Calculated properties

Within r2SCAN, AlB4N5 (R3m) (at 10 GPa) is found to have a volume per atom of 6.6 Å3/atom.
AlTe (Fm$\bar{3}$m) was studied in OFR2, where its volume per atom equals 24.3 Å3/atom.
AlGa$_4$P$_2$As$_3$ (R3m) ((0001)-plane biaxial strain: -1.5%) was studied in SevenNet-l3i5 (machine-learned potential), where its volume per atom equals 21.9 Å3/atom.
SnTiS$_2$Se$_2$ (Pm) (under 2 GPa) was studied in r2SCAN+D3(BJ), where its volume per atom equals 21.7 Å3/atom.
Within PBEsol, Zr$_2$N (Pnnm) is found to have a volume per atom of 15.7 Å3/atom.
fcc Ir (Fm-3m) was studied in PBEsol, where its volume per atom equals 14.0 Å3/atom. In the lab, Ir (Fm-3m) shows a volume of 14.15 Å³/atom (diffraction).
Within PBEsol, AlIn$_4$As$_2$Sb$_3$ (Cm) is found to have a volume per atom of 30.7 Å3/atom.
ordered PbS$_{0.2}$Te$_{0.8}$ (R3m) was studied in r2SCAN, where its volume per atom equals 43.4 Å3/atom.